First-principles data

formula & space group & case & theory & remark & result & measured \\
\hline
triclinic C$_{10}$H$_{10}$Cl$_{2}$HgN$_{6}$O$_{2}$ & No. 2 & external pressure of 3 GPa & DD-RSH-CAM & - & calculated E$_{g}$ (direct) 4.867 eV & - \\
orthorhombic Fe5 Si1 Sn2 & No. 65 & ε = +3% along [010], all other strain components zero & DFT-HSE06 & not the ground state; doubtful: the run may have ended in a false, metastable or unconverged electronic or spin state & mean density of states in a window of roughly ±0.4 eV centred on E$_{F}$ 0.338 states/eV per atom; spin polarization near the Fermi level -33.30 %; largest single-site spin moment (m$_{max}$) 3.029 μB & - \\
YbNi2Ge2 & I4/mmm & +1.5% uniaxial strain along [001] & DFT-r2SCAN & - & lattice parameter a 3.994 Å; c-axis lattice parameter 9.979 Å; D$_{calc}$ 9.091 g/cm^3; average nearest-neighbor distance 2.486 Å; shortest bond length from Ni to its first coordination sphere 2.332 Å; longest Ni–neighbour distance in the first coordination sphere 2.332 Å & unstrained YbNi2Ge2 (tetragonal ThCr2Si2-type, I4/mmm): a = 4.001, c = 9.733 Å \\
MnFeSn & Pnma & -1.2% biaxial strain in the (001) plane & DFT-PBEsol & - & lattice parameter a 5.218 Å; b-axis lattice constant 4.111 Å; c-axis lattice parameter 7.977 Å; D$_{calc}$ 8.908 g/cm^3; average nearest-neighbor distance 2.578 Å; shortest bond length from Mn to its first coordination sphere 2.609 Å & - \\